First-principles data

| formula | space group | system | method | remark | average volume per atom [Å^3/atom] | measured |
|---|---|---|---|---|---|---|
| Ag3Pd | #139 | - | DFT (LDA) | - | 16 | - |
| C2HfW3 | #194 | - | SevenNet-0 (machine-learned potential) | - | 14 | - |
| BiFe2LaO6 | #146 | -1.5% (11-20) biaxial strain | DFT-PBE | - | 12 | - |
| Bi2Pt | #139 | +2% (001) biaxial strain | r²SCAN+rVV10 | - | 25 | unstrained Bi2Pt (Pa-3): volume 25.08 Å³/atom (diffraction) |
| Ni3PdSi4 | #6 | - | GFN1-xTB (tight binding) | doubtful: it relaxed to a cell whose proportions differ from the given one's by over 8% | 14 | - |
| ordered In0.75Ga0.25N | #6 | - | DFT-PBE | - | 15 | - |
| B2 W0.5Mo0.5 | - | -0.75% (001) biaxial strain | PET-MAD-S 1.6 (machine-learned potential) | - | 16 | - |
| AsFe3O7 | #160 | - | CHGNet 0.3.0 (machine-learned potential) | - | 13 | - |
| FeGeMn | #194 | -0.5% (0001) biaxial strain | CHGNet 0.3.0 (machine-learned potential) | - | 12 | - |
| CrO2 | #102 | - | CHGNet 0.3.0 (machine-learned potential) | not the ground state | 10 | CrO2 (P42/mnm): volume 9.50 Å³/atom (diffraction) |
| ordered In0.5Al0.5Sb | #156 | - | DFT-PBEsol | - | 32 | - |
| Sr2PdO3 | Immm | -1.5% biaxial strain in the (100) plane | DFT (r2SCAN) | - | 15 | unstrained Sr2PdO3 (Immm): volume 15.10 Å³/atom (diffraction) |
| Co3Ni2Si10 | #12 | uniaxial [001] strain of +2% | DFT (r2SCAN) | - | 13 | - |
| Fe2Ni | Cmme | - | DFT-PBEsol | - | 11 | - |
| ordered Si0.75Ge0.25O2 | #148 | +1.5% (0001) biaxial strain | CHGNet 0.3.0 (machine-learned potential) | - | 8 | - |
| AgAl | #166 | - | SevenNet-0 (machine-learned potential) | - | 17 | - |